Simulation summary

| formula | symmetry | system | theory | remark | result | experiment |
|---|---|---|---|---|---|---|
| gaseous InMe2(CH2SiMe3)⁺ | - | doublet, cation of: dimethyl(trimethylsilylmethyl)indium | ωB97X-D3(BJ) | - | shortest center-to-ligand In-C distance 2.100 Å; largest In–C separation between centre and ligand 2.465 Å; smallest ∠(C–In–C) 99 degrees; largest C–In–C bond angle 159 degrees | - |
| Si0.5Ge0.5(100), with OH on each dimer's Si and H on its Ge, on alternate sides of the row | - | reaction O-H* + MoO2Cl2 → O-MoO2Cl* + HCl (first ligand exchange), 1.22 nm² surface cell | r2SCAN+rVV10 | one random arrangement of the alloy | Mo-O internuclear distance across the new bond in the optimized product structure 1.83 Å | - |
| CaRh3B2 | P6/mmm, hexagonal | - | r2SCAN meta-GGA | - | unit cell dimension a 5.561 Å; lattice parameter c 2.914 Å | a = 5.551, c = 2.919 Å (diffraction) |
| bare Cu(111) | - | reaction Mo(NtBu)2(NMe2)2 → C12H29MoN4* + H* (by C-H scission; Mo(NtBu)2(NMe2)2 = bis(tert-butylimido)bis(dimethylamido)molybdenum), 1.48 nm² cell, gas at 10 Pa | transition-state theory on r2SCAN+rVV10 | this method missed its lab check on sticking probabilities; assumes that the H is carried off; with estimated vibrations | log10(net TOF / s⁻¹) at 150 °C, without competing reactions 1.2; log10(net TOF / s⁻¹) at 250 °C, without competing reactions 3.2; log10(net TOF / s⁻¹) at 350 °C, without competing reactions 2.1; log10(net TOF / s⁻¹) at 450 °C, without competing reactions 1.1 | - |
| Cl substituting for Ru at the metastable form of the coincidence interface of RuAl(110) with O-terminated α-quartz SiO2(0001) | - | substituting for Ru 1.0 Å from the interface plane, one solute atom per 1.26 nm², matched at 10:6 surface cells, rotated by 0°, SiO2 strained by 1.1% and -1% | r2SCAN meta-GGA | not checked against measurements; an idealized interface, with no sites tried inside the SiO2; the partner has distorted; the clean interface may be only metastable; a lower, rearranged form isn't counted; the host has moments that may be an artifact; the interface was relaxed in a higher electronic state; the solute relaxes over 1 Å off that site | energy of the segregated solute minus that of the solute on a substitutional site in bulk RuAl -4.05 eV | - |
| unsupported 2-cation-layer ZrO2 (110) slab cleaved from the centrosymmetric orthorhombic Pbcn phase | - | symmetry-restricted bare slab, Miller indices for a 5.0 × 5.6 × 5.2 Å cell | r2SCAN+rVV10 | the same calculation in HSE06 missed its lab check; the Pbcn crystal isn't quite a minimum; keeps its phase only while its symmetry is held; the k-mesh can miss a band edge | ionisation energy I from bulk Ev (mean of top and bottom faces) 6.68 eV | - |
| P21/c monoclinic phase of Hf0.5Zr0.5O2 with Gd dopants on 6.25% of cation sites and Ta co-dopants on 6.25% | - | cell and ions relaxed to zero stress, single Hf14Zr14Gd2Ta2O64 SQS cell | r2SCAN+rVV10 | - | Ta effective coordination number 6.6; average bond length lav of Ta 2.045 Å; O effective coordination number 3.4; average bond length lav of O 2.134 Å | - |
| clean RuAl(110) | - | surface Al atom (bonded to 6 Ru and 3 Al, and to O of the adsorbate; level with the adsorbate-free surface's top heavy atom) beside reacted HCOOH (split into CHO2 (on Al and Ru) and H (on Ru)), areal coverage of 1.00 per square nanometer | r2SCAN on r2SCAN+rVV10 geometries | other products may be lower | ground-state Bader charge of Al 1.99 e; Bader charge of Al with the core hole (hole charge included) 0.80 e | - |
| amorphous Si3N4 with 4.3×10¹⁴ cm⁻² NH2 and 4.3×10¹⁴ cm⁻² NH | - | bis(ethylcyclopentadienyl)ruthenium adsorbed on a full inhibitor layer of hexafluoroacetylacetone (enol) (bound by Hhfac + NH2* → C5HO2F6* + NH3; 1.7 per nm²), less one molecule per cell,, 10 Pa gas pressure, 1.16 nm² cell | transition-state theory on optB88-vdW//r2SCAN+rVV10 | not checked against measurements; one patch of a glass that a learned potential made; the slab has a lower form; with estimated vibrations | log10 of the equilibrium site occupancy (fraction of sites) by the intact molecule at 250 °C, neglecting reactions -0.9 | - |
| Co substituting for Si at the coincidence interface of B20 CoSi(001) with Ru(0001) | - | 1 antisite/0.96 nm², supercell matching 5:15 surface cells, rotation θ = 11.6°, ε(Ru) = 2.5%, -1.4% | r2SCAN meta-GGA | this method missed its lab check; an idealized interface, with no sites tried inside the Ru; the host has moments that may be an artifact; the interface was relaxed in a higher electronic state; the conductor would break within itself first | Rice–Wang ΔW_sep per antisite atom (CoSi fracture surface, < 0 embrittling) 0.33 eV; change in work of separation normalized by interface area, antisite atom on the CoSi fracture surface 0.06 J/m2 | - |
| gas-phase reaction Si(vinyl)(NMe2)3 → SiH(NMe2)3 + C2H2 | - | - | ωB97M-V//PBE0-D3(BJ) | not checked against measurements | one-step enthalpy of the transition state relative to the reactants at 298 K 365.1 kJ/mol; ΔG‡ (298 K, 1 bar), one step 363 kJ/mol; ΔG‡ (500 K, 1 bar), one step 362 kJ/mol; ΔG‡ (700 K, 1 bar), one step 361 kJ/mol | - |
| gas-phase reaction InMe3(NMe3) → InMe3 + NMe3 | - | - | CCSD(T)//PBE0-D3(BJ) | - | enthalpy of bond dissociation at 298 K 86.3 kJ/mol | - |
| rutile phase of TiO2 | - | (100) film at -3% biaxial strain, space group Pnnm | DD-PBE0 on r2SCAN+rVV10 geometries | not checked against measurements | theoretical E_gap 3.3 eV | - |
| SiO2 (amorphous, OH surface density 4.1/nm²) | - | etch step (*O)SiF3 + H2(g) → *OH + SiHF3(g) (H2 breaking the last Si-O back bond; once the site has reacted with 2 HF), initial coordination shell of the reacting Si: 3 F at 1.56, 1.57 and 1.57 Å plus 1 O at 1.60 Å, scissile bond 1.60 Å, supercell area 1.45 nm² | r2SCAN+rVV10 | one patch of a glass that a learned potential made; one site of one small amorphous model; the surface is metastable, as it has a lower form | slab HOMO energy vs. vacuum after reaction, with any gas-phase product removed -8.11 eV; E_LUMO − E_vac of the slab (after the step, any gaseous product desorbed) -1.72 eV; outward surface dipole change per cell from before to after the step, with any gas-phase product removed 0.02 e Å | - |
| bare molybdenum(110) | - | reaction Mo(NMe2)4 → Mo(NMe2)3* + NMe2* (Mo(NMe2)4 = tetrakis(dimethylamido)molybdenum) at a full inhibitor layer of bis(dimethylamino)dimethylsilane (bound by SiMe2(NMe2)2 → SiC6H17N2* + ½ H2; 2.0 per nm²), less one molecule per cell,, 10 Pa gas pressure, 1.54 nm² cell | transition-state theory on r2SCAN+rVV10 | not checked against measurements; from a constrained structure, not a true saddle; the inhibitors move aside, over an unknown barrier; the product can fall back, so it assumes a further step that takes 1 s; with estimated vibrations | log10(net TOF / s⁻¹) at 150 °C, without competing reactions 3.5; log10(net TOF / s⁻¹) at 250 °C, without competing reactions 1.5; log10(net TOF / s⁻¹) at 350 °C, without competing reactions -1.5 | - |
| non-crystalline In–Ga–Zn oxide with [In]:[Ga]:[Zn] = 1:1:4 | - | O vacancy (charge +1; the missing O was bonded to 1 In, 1 Ga and 1 Zn; nearest metals Ga at 1.7 Å, In at 2.1 Å, Zn at 2.4 Å, In at 3.5 Å and In at 3.5 Å) | HSE06 hybrid DFT | not checked against measurements; a learned potential made the glass; it may ionize in a larger cell | energy measured from the midpoint of the two neighbouring charge states' energies (never thermodynamically stable if positive) 0.66 eV | - |
| the gas-phase dissociative ionization e⁻ + IrO2H → IrO2⁺ + H + 2 e⁻ | - | - | PBE0-D3(BJ)//ωB97X-D3(BJ) | not checked against measurements | Eth (thermochemical, 0 K) 13.99 eV | - |
| Os | P63/mmc | - | r2SCAN + SOC + Boltzmann transport | - | electrical resistivity due to phonon scattering at 295 K, current along a 9.56 μΩ-cm; phonon-limited electrical resistivity along c at 295 K 6.27 μΩ-cm; directionally averaged electron-phonon resistivity at 295 K 8.14 μΩ-cm | - |
| unpassivated germanium (100) in the p(2×2) tilted-dimer structure | - | O atom (bonded to C, and to Ge of the surface) of intact adsorbed HCOOH, areal coverage of 0.78 per square nanometer | PBEsol ΔSCF on r2SCAN+rVV10 geometries | less sure, as electrons probably drifted into a level that the hole pulls down | EB(O 1s) (adsorbate-free surface E_vac = 0, calibrated to one experimental line) 537.97 eV | - |
| aqueous germanium–germanium bond oxidation in the GeH2(OH)–GeH3 cluster model of Ge with peracetic acid as the oxidant | - | microsolvated by 3 additional H2O, c(etchant) = 1 mol/L, oxidation in multiple steps | ωB97M-V/SMD//B3LYP-D4 | this method missed its lab check; probably too high, as this functional overestimates saddles with a long O-O bond | electronic energy of the second transition state relative to the separated reactants (Ge-O forms, Ge-Ge breaks, O-O breaks and 4 H transfers) 58.9 kJ/mol | - |
| the gas-phase dissociation AsO⁻ → As⁻ + O | - | - | ωB97M-V//ωB97X-D3(BJ) | not checked against measurements | energy of dissociation at 0 K 5.34 eV | - |
| gas-phase reaction GaH3 + NH3 → GaH2(NH2) + H2 | - | - | CCSD(T)//PBE0-D3(BJ) | not checked against measurements | heat of reaction at 298 K (ΔH, negative if exothermic) -45.5 kJ/mol | - |
| NH3(ads) on freestanding ML-WSe2 | - | molecular adsorption, coverage 0.66 nm⁻² | ωB97M-V//r2SCAN+rVV10 | not checked against measurements | binding energy to the surface (negative if bound) -0.18 eV | - |
| amorphous HfO2 on amorphous In3GaZn2O8 | - | O atom (bonded to 1 Zn at 1.96 Å and 3 In at 2.12 to 2.37 Å; 6.4 Å into the amorphous In3GaZn2O8 from the interface) in a stack | HSE06 hybrid DFT | one small model of the interface | q_IAO(O) in the ground state -0.93 e | - |